Simulation summary

According to optB88-vdW, Cd₂Ag₃ in Immm (uniaxial strain ε = -4.5% along [001]) has an atomic volume of 18.6 Å³/atom.
At the DFT (LDA) level, TlPS₂TeSe in P1 shows an atomic volume of 26.4 Å³/atom.
At the hybrid DFT (HSE06) level, Cd4SnGeO8 in C2/m shows an atomic volume of 13.3 Å³/atom.
At the DFT (r2SCAN) level, Mg₂Zr₂Zn in I4/mmm shows an atomic volume of 20.6 Å³/atom.
According to DFT (r2SCAN), chalcopyrite GaAlN₂ ((001)-plane biaxial strain: -0.75%) has an atomic volume of 10.8 Å³/atom.
At the mBEEF level, IrPt3Rh4 in R-3m (at 4.5 GPa) shows an atomic volume of 13.7 Å³/atom.
According to DFT (r2SCAN), Ga₂AlAs₃ in I4̄m2 has an atomic volume of 22.8 Å³/atom.
At the mBEEF level, YZrIr₂Al in F222 shows an atomic volume of 19.5 Å³/atom.
According to r2SCAN+SOC, TiNi₄Ga in Cmmm has an atomic volume of 12.4 Å³/atom.
According to DFT (r2SCAN), CaNi4GeP2 in P4/mmm has an atomic volume of 13.7 Å³/atom.
According to mBEEF, Si₇C in P4̄m2 ((110)-plane biaxial strain: -0.8%) has an atomic volume of 17.0 Å³/atom.
According to AM05, Cu₂HgTiS₄ in I4̄2m has an atomic volume of 20.0 Å³/atom.
According to MS0, ScAuO₂ in P6₃/mmc has an atomic volume of 14.0 Å³/atom.
According to DFT (r2SCAN), TaIrSi in F4̄3m has an atomic volume of 17.3 Å³/atom. Experimentally, TaIrSi (Pnma) has a volume of 14.64 Å³/atom (diffraction).
According to DFT (r2SCAN), Cd2SSe in R3m (-1.5% biaxial strain in the (0001) plane) has an atomic volume of 26.7 Å³/atom.
According to DFT (LDA), Ag₃VS₃Se in R3m has an atomic volume of 24.4 Å³/atom.
According to TM, YRhTe in F-43m (-0.8% biaxial strain in the (111) plane) has an atomic volume of 22.3 Å³/atom.
According to r2SCAN+SOC, Cu₄ZrS₄ in I4̄2m has an atomic volume of 18.3 Å³/atom.
At the TPSS level, Na₄Au₂PSb in Amm2 shows an atomic volume of 24.1 Å³/atom.
According to HSE03+SOC, Ti₄C in I4₁/amd has an atomic volume of 14.2 Å³/atom.
According to DFT (LDA), AlLa in Pm-3m has an atomic volume of 25.8 Å³/atom.
According to AM05, MgZnS₂ in R3m ((0001)-plane biaxial strain: -3%) has an atomic volume of 20.2 Å³/atom.
According to r2SCAN+rVV10, Fe₅Ni₃ in R32 has an atomic volume of 11.5 Å³/atom.
According to DFT (r2SCAN), Pb₂ZnSSe₂ in Imm2 has an atomic volume of 27.7 Å³/atom.
According to r2SCAN+D3(BJ), ZrSSe in P2₁/m has an atomic volume of 24.3 Å³/atom.
At the DFT-PBEsol level, Fe₆PbSi in P4/mmm shows an atomic volume of 12.1 Å³/atom.
At the DFT (r2SCAN) level, infinite-layer SrCuO₂ in P4/mmm shows an atomic volume of 13.2 Å³/atom.
According to DFT (LDA), Hg2Ga2Se3Te in R3m has an atomic volume of 27.5 Å³/atom.
According to hybrid DFT (HSE06), WPtRh in P4/nmm has an atomic volume of 14.8 Å³/atom.
According to r2SCAN+D3(BJ)-ATM, Na₇LiS₄ in Pm has an atomic volume of 19.7 Å³/atom.
At the BEEF-vdW level, YTiNb₂Ge₂ in P4mm shows an atomic volume of 19.4 Å³/atom.
According to DFT (LDA), MgAg₂Cu in I4/mmm has an atomic volume of 15.0 Å³/atom.